Simulation summary

DD-r2SCANH run on BaTa2O6 (space group C2/m) finished: calculated band gap = 6.84 eV [experiment: BaTa2O6 (orthorhombic): band gap 4.1 eV]
DFT-r2SCAN run on Ba4Sc4AsP3 (space group I4mm) finished: volume = 32.7 Å³ per atom
MACE-MPA-0 (machine-learned potential) run on FeNiCu2 (space group I-4m2) finished: elastic constant C44 = 107.0 GPa, Poisson's ratio (Hill average) = 0.316, longitudinal speed of sound in a polycrystal = 5.555 km/s, transverse speed of sound in a polycrystal = 2.881 km/s, elastic Debye temperature = 422.4 K
DFT-r2SCAN run on EuCa2Zn2 (space group Cmmm) finished: calculated band gap = 0.00 eV
HSE06+D3 run on GaAsSe4 (space group P-42c) finished: density = 4.322 g/cm³, mean distance to the nearest neighbour = 2.353 Å, lattice constant a = 6.250 Å, lattice constant c = 9.059 Å, mean distance from the As site to its 4 nearest neighbours = 2.340 Å
DFT-PBEsol run on HfNb2N (space group P4/nmm), ε_biax = +1% in the (001) plane (remark: without LO-TO splitting) finished: top optical phonon = 569 cm⁻¹
DFT (LDA) run on MgCd3S2Te2 (space group Fmm2) finished: mean electron mass = 0.10 electron masses
DFT-r2SCAN run on Pd2Si (space group Fm-3m) finished: energy of formation = -0.63 eV per atom [experiment: Pd2Si (P-62m): formation enthalpy -240 kJ/mol (298 K)]
revTPSS run on Nb3Ir (space group Pm-3n) finished: calculated band gap = 0.00 eV [experiment: band gap 0 eV (a metal, no gap)]
r2SCAN+SOC run on TiWTaC3 (space group P3m1) finished: density of states within about 0.2 eV of the Fermi level = 0.350 states/eV per atom
DFT-r2SCAN run on Cr3Si (space group Fm-3m), [001] axis strained by +1.6%, remaining dimensions unchanged (remark: doubtful) finished: net moment = 0.50 μB per atom
LAK run on MnCo (space group P-6m2) finished: density of states within about 0.2 eV of the Fermi level = 1.383 states/eV per atom, mean Fermi velocity = 3.001 10⁵ m/s
HSEsol run on Sr2TeCl2 (space group P-3m1) finished: calculated band gap = 3.78 eV
rigid-ion Morse (force field) run on scheelite ZrGeO4, ε_biax = -0.8% in the (100) plane (remark: without LO-TO splitting) finished: top optical phonon = 914 cm⁻¹ [experiment: unstrained ZrGeO4 (I41/a): highest zone-centre phonon 802 cm⁻¹ (powder, Raman spectroscopy)]
DFT (LDA) run on LiCa2BiO (space group P4/mmm) finished: volume = 19.3 Å³ per atom
DFT-PBEsol run on PtNi3O6 (space group R3) finished: volume = 9.5 Å³ per atom
PET-OMAD-S (machine-learned potential) run on Ge3Sn3S2Se4 (space group P-3m1) finished: lowest optical phonon at the zone centre (negative if imaginary) = -80.57 cm⁻¹
DFT-HSE06 run on Y2ScInN4 (space group Cmmm), ε_biax = -1.2% in the (001) plane finished: calculated band gap = 1.87 eV
DFT-PBEsol run on SrO2 (space group Cmcm), +2% biaxial strain in the (001) plane, other dimensions held (remark: without LO-TO splitting) finished: top optical phonon = 880 cm⁻¹ [experiment: unstrained SrO2 (I4/mmm): highest zone-centre phonon 865 cm⁻¹ (powder, Raman)]
DFT-r2SCAN run on ScCo3B2 (space group P6/mmm), [11-20] axis strained by +3%, remaining dimensions unchanged (remark: without LO-TO splitting) finished: top optical phonon = 643 cm⁻¹
MACE-MPA-0 (machine-learned potential) run on CaAg2 (space group Imma), ε_biax = +3% in the (010) plane finished: energy relative to the unstrained cell = 12.23 meV/atom, mean in-plane stress, positive in tension = 2.603 GPa
DFT-HSE06 run on SrCuGe (space group I41md) finished: calculated band gap = 0.00 eV
DFT-HSE06 run on LiSc2TaO6 (space group R3), ε_biax = +2.25% in the (0001) plane (remark: without LO-TO splitting) finished: top optical phonon = 743 cm⁻¹
BLYP run on TiRh2 (space group Cmmm), ε_biax = -0.5% in the (001) plane finished: volume = 15.2 Å³ per atom
evGW0@PBEsol run on wurtzite MgSe (space group P63mc), -1% biaxial strain in the (0001) plane finished: calculated band gap = 4.44 eV [experiment: unstrained MgSe (zincblende, F-43m): band gap 4.0 eV]
DFT-r2SCAN run on MgScCu2 (space group Fm-3m), +2% biaxial strain in the (111) plane, other dimensions held finished: lowest optical phonon at the zone centre (negative if imaginary) = 82.53 cm⁻¹
DFT-r2SCAN run on ZrCoNiZn (space group F-43m), [111] axis strained uniaxially by +0.5% finished: density of states within about 0.2 eV of the Fermi level = 0.816 states/eV per atom, mean Fermi velocity = 3.101 10⁵ m/s, energy relative to the unstrained cell = 0.217 meV/atom, uniaxial stress, positive in tension = 0.997 GPa
DFT-HSE06 run on CoPdNi4 (space group P3m1) finished: net moment = 0.99 μB per atom
vdW-DF-cx run on Ti3ReNi2 (space group P4/mmm), [100] axis strained uniaxially by +3% finished: calculated band gap = 0.00 eV
DFT-HSE06 run on rock-salt ZrC (space group Fm-3m), -3% biaxial strain in the (110) plane finished: volume = 12.3 Å³ per atom [experiment: unstrained ZrC (Fm-3m): volume 12.98 Å³/atom (298 K, diffraction)]
DFT-HSE06 run on Ba2LaRuO6 (space group R-3) (remark: not the ground state) finished: volume = 15.5 Å³ per atom [experiment: Ba2LaRuO6 (P-1): volume 15.59 Å³/atom (diffraction)]
DFT-PBEsol run on ScInGaN3 (space group P3m1) (remark: without LO-TO splitting) finished: top optical phonon = 618 cm⁻¹